First-principles data

At the DFT-PBEsol level, LiRuAs2O6 (R3) (remark: not the ground state) shows a mass density of 4.599 g cm⁻³, a mean nearest-neighbor separation of 1.864 Å and a cell length a of 5.473 Å.
According to optPBE-vdW, Fr₂MoAgCl₆ (#225) has a volume per atom of 29.2 A^3/atom.
According to DFT (LDA), ZrPtSe2Te2 (P3m1) (+1.5% uniaxial strain along [11-20]) has a DOS within ~0.2 eV of E_F of 0.237 states/eV per atom.
At the optB88-vdW level, HfZrSi₂As₂ (#99) (on the lattice of HfZrGe2As2) (remark: doubtful) shows a DOS within ~0.2 eV of E_F of 0.380 states/eV per atom.
According to WC, NiSc2O (R3m) (remark: doubtful: it includes the strain energy of another functional's geometry) has a ΔH_f of -1.57 eV per atom.
According to DFT-PBEsol, wurtzite-derived Mg₂SbN₃ (remark: without LO-TO splitting) has a maximum zone-center phonon frequency (no LO-TO splitting) of 731 cm^-1.
At the PET-OMat-S (machine-learned potential) level, Sc₄TiNbIn₆ (#139) shows a second-order elastic constant C44 of 63.93 GPa, a Poisson's ratio from the Hill-averaged bulk and shear moduli of 0.260, a polycrystalline longitudinal elastic wave velocity v_l of 4.654 km s⁻¹, a polycrystalline shear wave velocity of 2.651 km s⁻¹ and a Debye temperature from elastic constants of 316.3 K.
According to DFT-HSE06, Rb₄ClBr₃ (#221) (-1.2% uniaxial strain along [110]) has a calculated band-gap energy of 5.52 eV.
According to MS-PBEl, BaMg₂Au (#160) (remark: doubtful: it includes the strain energy of another functional's geometry) has a ΔH_f of -0.41 eV per atom.
At the DFT-PBEsol level, Nb₂PtNi (#123) shows a resistivity–mean free path product in the basal plane of 7.468 10⁻¹⁶ Ω m², a product of resistivity and electron mean free path along the c direction of 7.444 10⁻¹⁶ Ω m² and a Poisson's ratio from the Hill-averaged bulk and shear moduli of 0.324.
According to MACE-MPA-0 (machine-learned potential), SrCuSi₃ (#107) has a volume per atom of 18.3 A^3/atom.
At the DFT-r2SCAN level, TiTaMo₂Ge₂ (#99) shows a calculated band-gap energy of 0.00 eV.
According to HSE06+D3, H₅NCl₂ (#44) has a lowest zone-center optical phonon frequency (negative if imaginary) of 92.43 cm^-1.
At the DFT-r2SCAN level, CaSb₂S₃O (#8) shows a ΔH_f of -1.10 eV per atom.
At the DFT-r2SCAN level, SrAg5 (F-43m) shows a volume per atom of 20.9 A^3/atom. When SrAg5 (P6/mmm) is measured, the volume is 21.47 Å³/atom (diffraction).
At the SCAN level, Mg₆ZnCd₃ (#8) shows a calculated band-gap energy of 0.00 eV.
According to DFT-r2SCAN, RbSnInBr4Cl2 (C2) (-2.4% biaxial strain in the (001) plane) has a strain-induced change in total energy of 3.262 meV per atom and a direction-averaged in-plane stress σ_ip (positive for tension) of -0.572 GPa.
According to DFT-PBEsol, NaO (#12) has a lowest zone-center optical phonon frequency (negative if imaginary) of 104.3 cm^-1, a mean clamped-ion dielectric constant of 2.503 and a static refractive index n(0) averaged over directions of 1.582.
At the DFT-HSE06 level, CoNi₂RhAl₄ (#47) shows a bulk modulus of 187 GPa.
At the DFT-r2SCAN level, SrLaAg2As2 (P-3m1) shows a mass density of 6.687 g cm⁻³, a mean nearest-neighbor separation of 2.829 Å, a cell length a of 4.488 Å, a lattice parameter c of 8.429 Å and an avg. NN distance at the Ag site (3 neighbors) of 2.595 Å.
At the DFT-PBEsol level, NaCdP (#216) (remark: without LO-TO splitting) shows a maximum zone-center phonon frequency (no LO-TO splitting) of 256 cm^-1.
At the DFT-r2SCAN level, Ta₄GaSi (#97) shows a ΔH_f of -0.45 eV per atom.
At the HISS level, HfRuTiSi₂ (#119) shows a lowest zone-center optical phonon frequency (negative if imaginary) of 116.6 cm^-1.
According to PET-MAD-S 1.6+D3(BJ) (machine-learned potential), ZnHg₇SSe₇ (#156) has a Hill shear modulus of 14.33 GPa, a modulus of elasticity (Hill average) of 39.30 GPa, a second-order elastic constant C11 of 67.88 GPa, a second-order elastic constant C12 of 42.87 GPa, a second-order elastic constant C13 of 37.04 GPa and a second-order elastic constant C33 of 90.68 GPa.